Compound, Space group, System, Functional, Remark, Result, expt.
CoFeSi, Pnma, -, DFT (r2SCAN), -, compression modulus 185 GPa, -
GaS, R3m, -, DFT (r2SCAN), -, EPC constant λ at a p-type doping level of 0.05 holes/atom (r2SCAN) 0.259; r2SCAN logarithmically averaged phonon energy ħω_log at a doping of 0.05 holes per atom 14.9 meV; r2SCAN-based critical temperature for superconductivity in anisotropic theory under p-type doping of 0.05 holes per atom 0.0 K; r2SCAN superconducting transition temperature at a doping of 0.05 holes per atom 0.0 K, -
Ga2O4Sr, P2_1/c, -, DFT (r2SCAN), -, density 4.81 g/cm^3; energy above the convex hull of competing phases -17 meV/atom; cohesive energy (E_coh) 5.15 eV atom⁻¹, -
As2BaO6, P-31m, -, DFT (r2SCAN), -, E_f -1.91 eV atom⁻¹, -
pyrochlore Dy2O7V2, -, -, DFT (r2SCAN), -, spectrally averaged (400–700 nm) volume-normalised absorption of a small nanosphere in water 3.8 μm² per μm³, -
W2SbAs3O12, Pm, "temperature: 900, bands: hse06, carriers: electrons, doping: 19", phonons at Γ and the response to a field (r²SCAN), -, DC dielectric constant specified in the AMSET settings 12.8; effective phonon energy for polar optical scattering 75 meV, -
SeTe3Zn4, P-43m, -, r²SCAN+rVV10, -, E_f -0.59 eV atom⁻¹, -
Cs2SnTe4, Pnma, -, hybrid DFT (HSE06), -, "calculated smallest direct band-gap energy Eg,dir 1.25 eV", -
SbSc, P6_3/mmc, -, r²SCAN+rVV10, -, E_f -1.13 eV atom⁻¹, "SbSc (Fm-3m): formation enthalpy -224 kJ/mol (298 K, direct synthesis calorimetry)"
PS2Sc3, Immm, (010) surface plane, DFT (r2SCAN), -, E_vac − EF 2.97 eV, -
ZnSnF4, P-1, -, hybrid DFT (HSE06), -, magnetic moment 0.00 μB per atom, -
Y4IrCd, F-43m, -, DFT (r2SCAN), -, current spin polarization (I_maj − I_min)/(I_maj + I_min) 0.00 %; lowest plasma frequency ωp along any direction 1.66 eV; largest principal value of the plasma frequency tensor 1.66 eV; ρλ product 34.7 10⁻¹⁶ Ω m²; (ρλ)_min (best transport axis) 34.7 10⁻¹⁶ Ω m²; product of bulk resistivity and mean free path along the least favourable axis 34.7 10⁻¹⁶ Ω m², -
TbVO3, Pnma, -, DFT (r2SCAN), 4f levels left out, "calculated smallest direct band-gap energy Eg,dir 0.57 eV", -
TaSb3O8, P-1, -, DFT (r2SCAN), -, E_f -1.96 eV atom⁻¹, -
OTi3Zn2, P4_132, -, "r²SCAN, Reuss's bound at 300 K", -, Reuss bulk modulus KR at 300 K (r2SCAN) 146.9 GPa, -
Ba3O9W2, R-3c, (01-12) surface plane, DFT (r2SCAN), -, IP 6.31 eV, -